Calculated properties

| Compound | Symmetry | Case | Method | Remark | Average volume per atom [Å³ per atom] | measured |
|---|---|---|---|---|---|---|
| Zn2CdS3 | P3m1, #156 | -1.6% biaxial strain parallel to (0001) | PBEsol | - | 21 | - |
| 8H-zinc(II) sulfide | - | - | PBE | - | 20 | volume 19.71 Å³/atom (8-layer polytype, diffraction) |
| Sc3Si2N3O4 | I-4m2, #119 | pressurized to 5 GPa | MACE-MPA-0 (machine-learned potential) | - | 10 | - |
| TiW2ZrSi4 | Pm, #6 | +1.5% biaxial strain parallel to (001) | PBE | - | 15 | - |
| cubic double perovskite strontium nickel tungstate | - | - | PET-OMat-S (machine-learned potential) | - | 13 | Sr2NiWO6 (I4/m): volume 12.22 Å³/atom (diffraction) |
| PtCdF6 | R-3m, #166 | - | PBE | - | 18 | PtCdF6 (R-3): volume 13.82 Å³/atom (diffraction) |
| Zn2SSe | P-4m2, #115 | P-4m2 atomic arrangement with 67% mixed pairs | PBEsol | - | 21 | - |
| C15 Al2Lu | - | - | r2SCAN | - | 19 | - |
| Ni3Pt3CoFe | P-4m2, #115 | - | SevenNet-l3i5 (machine-learned potential) | - | 13 | - |
| TaHf2TiSi4 | Pmmm, #47 | - | PBEsol | - | 16 | - |
| ZrZnK2Se4 | F-43m, #216 | - | SevenNet-0 (machine-learned potential) | - | 44 | - |
| Ge2Bi2STe4 | Cm, #8 | - | PBE | - | 32 | - |
| Sn2S3Se | Cm, #8 | - | PBE+D3(BJ) | - | 23 | - |
| PbSnSTe | R3m, #160 | - | PBEsol | - | 31 | - |
| InB5AsSb5 | Cm, #8 | - | r2SCAN | - | 20 | - |
| Ta | Im-3m | +1.5% biaxial strain in the (001) plane | WC | - | 18 | unstrained Ta (Im-3m): volume 18.06 Å³/atom (diffraction) |
| SnSi4C3Ge2 | R3m, #160 | pressurized to 1.5 GPa | PBE | - | 16 | - |
| Cd3PBi | Cmme, #67 | - | PBEsol | - | 26 | - |
| VYO2Se2 | P-4m2, #115 | pressurized to 1.5 GPa | MACE-MPA-0 (machine-learned potential) | doubtful: it relaxed to a cell whose proportions differ from the given one's by over 8% | 21 | - |
| Nb2SrLi2O7 | I4/mmm, #139 | +1.5% biaxial strain parallel to (001) | PBEsol | - | 12 | unstrained Nb2SrLi2O7 (I4/mmm): volume 11.76 Å³/atom (diffraction) |
| tetragonal Ni2BaAs2 | - | - | PET-OMat-S (machine-learned potential) | - | 20 | - |
| GeSiO4 | P-421m, #113 | +0.5% [001] uniaxial strain | PBEsol | - | 9 | - |
| zinc-blende InSb | F-43m | - | PET-OMAD-S (machine-learned potential) | - | 35 | volume 34.12 Å³/atom (diffraction) |
| ZnSnO3 | Pnma | - | SevenNet-l3i5 (machine-learned potential) | - | 12 | - |
| BeZrSi | P63/mmc, #194 | -1.5% biaxial strain parallel to (10-10) | PBEsol | - | 14 | - |
| GeO2 | P213 | - | MACE-MPA-0 (machine-learned potential) | - | 17 | GeO2 (P42/mnm): volume 9.26 Å³/atom (diffraction) |
| Al5In3N8 | P3m1, #156 | +4.5% [0001] uniaxial strain | PET-OMAD-S (machine-learned potential) | - | 13 | - |
| WTiN | P3m1, #156 | +1.5% [0001] uniaxial strain | PBE | - | 12 | - |
| Ni7Fe | Cmmm, #65 | +2.4% [001] uniaxial strain | PBEsol | - | 11 | - |
| hexagonal cesium cadmium tribromide | - | -1% [11-20] uniaxial strain | PBE+D3(BJ) | - | 34 | unstrained CsCdBr3 (P63mc): volume 34.87 Å³/atom (293 K, diffraction) |
| CoTiSi | P-62m, #189 | - | SevenNet-0 (machine-learned potential) | - | 13 | - |
| Al3Ga3AsP5 | P1, #1 | - | SevenNet-l3i5 (machine-learned potential) | - | 21 | - |